When HfZr4C2P3 (R-3m) is calculated with PBE, the formation energy is -1.14 eV per atom.
We ran PBEsol on MoZr₄N₅ (#71) and found that its density of states within about 0.2 eV of the Fermi level is 0.435 states/eV per atom.
When Hf₂CoCuSn₂ (#156) is calculated with PBE (remark: doubtful: it includes the strain energy of another functional's geometry), the formation energy is -0.37 eV per atom.
We ran LDA on TiO2 (P42/nmc) (at 4 GPa) and found that its volume is 9.1 Å³ per atom. When TiO2 (P42/mnm) at ambient pressure is measured, the volume is 10.41 Å³/atom (diffraction).